Task: estimate the SOGGA result for ZrPtGa (space group P63/mmc).
Answer: atomic volume 16.6 A^3/atom

Task: estimate the r²SCAN result for GeO₂ (space group I4̄, no. 82).
Answer: atomic volume 17.1 A^3/atom
Experimentally, GeO2 (P42/mnm) has a volume of 9.23 Å³/atom (diffraction).

Task: estimate the HSE06 result for MgCd4S2Se3 (space group R3m) (on the lattice of MgZn4S2Se3).
Answer: theoretical minimum vertical band gap 1.969 eV

Task: estimate the TM result for Ti₂WIn (space group P4/mmm, no. 123).
Answer: atomic volume 17.2 A^3/atom

Task: estimate the r2SCAN+SOC result for HfZr2MoN4 (space group P-6m2).
Answer: E_f -1.41 eV/atom

Task: estimate the PET-OMat-S+D3(BJ) (machine-learned potential) result for S (space group P3₂21, no. 154) (uniaxially strained by +0.75% along [0001]).
Answer: atomic volume 23.5 A^3/atom
Experiment gives unstrained S (Fddd) a volume of 25.78 Å³/atom (diffraction).

Q: What does PBEsol give for ordered MgSe₀.₄Te₀.₆ (space group I4̄m2, no. 119) (uniaxially strained by -1.6% along [001])?
A: The atomic volume is 30.2 A^3/atom.

Task: estimate the PBEsol result for BaAg₂GaGe (space group I4̄m2, no. 119).
Answer: ρ0λ within the basal plane 10.29 10⁻¹⁶ Ω m², bulk resistivity × MFP, c direction 30.60 10⁻¹⁶ Ω m², Voigt-Reuss-Hill Poisson ratio ν_VRH 0.346, vL (polycrystal) 3.469 km/s, transverse acoustic velocity vT in polycrystalline form 1.683 km/s and ΘD (elastic) 198.2 K

Task: estimate the PBEsol result for La₂Zn₂AsSbO₂ (space group P4mm, no. 99) (under biaxial strain of +1.6% in the (001) plane).
Answer: atomic volume 19.8 A^3/atom

Q: What does PET-MAD-S 1.6 (machine-learned potential) give for ordered Cd₀.₆Hg₀.₄S₀.₈Te₀.₂ (space group Imm2, no. 44) (at a pressure of 2 GPa) (remark: without LO-TO splitting)?
A: The top zone-centre optical mode is 282 cm^-1.

Task: estimate the PBEsol result for AgSn₂ (space group Fm3̄m, no. 225) (under biaxial strain of -1.6% in the (111) plane).
Answer: atomic volume 24.9 A^3/atom

Q: What does HSE06 give for VTa₂Nb₂ (space group P1̄, no. 2)?
A: The atomic volume is 17.1 A^3/atom.

Q: What does PET-OMAD-S (machine-learned potential) give for Sn (space group Cmcm, no. 63)?
A: The incompressibility is 35 GPa.
When Sn (β, I41/amd) is measured, the bulk modulus is 58.2 GPa (293 K).

Q: What does r²SCAN give for FrCs3Br4 (space group Cmmm)?
A: The E_f is -2.10 eV/atom.

Task: estimate the MACE-MPA-0 (machine-learned potential) result for Ag10PtAu (space group Fmmm) (+3% biaxial strain in the (100) plane).
Answer: min. optical phonon freq. at Γ (imag. as negative) 35.39 cm^-1

Q: What does LDA give for K₂Te₅ (space group C2/m, no. 12) (remark: without LO-TO splitting)?
A: The top zone-centre optical mode is 140 cm^-1.

Task: estimate the r²SCAN result for In₂BNSb₂ (space group Cm, no. 8).
Answer: atomic volume 22.0 A^3/atom

Q: What does PET-MAD-S 1.6 (machine-learned potential) give for CsHgBiF₆ (space group P312, no. 149) (remark: without LO-TO splitting)?
A: The top zone-centre optical mode is 415 cm^-1.

Q: What does HSEsol+SOC give for HfZn3 (space group P4/mmm) (remark: doubtful)?
A: The average vF is 7.851 10⁵ m/s.

Task: estimate the HSE06 result for WCrN (space group P4/nmm, no. 129).
Answer: incompressibility 362 GPa

Task: estimate the LAK result for Re₇Os (space group P6̄m2, no. 187) (remark: doubtful: it includes the strain energy of another functional's geometry).
Answer: E_f -0.03 eV/atom

Q: What does r²SCAN give for V4N3 (space group I4/mmm)?
A: The E_f is -1.14 eV/atom.

Task: estimate the r2SCAN+D3(BJ) result for AgNCO (space group Cmcm).
Answer: atomic volume 14.7 A^3/atom

Q: What does r2SCAN+rVV10 give for Ru4PtAl5 (space group P4/mmm)?
A: The mean density of states in a window of roughly ±0.2 eV centred on EF is 0.593 states/eV per atom.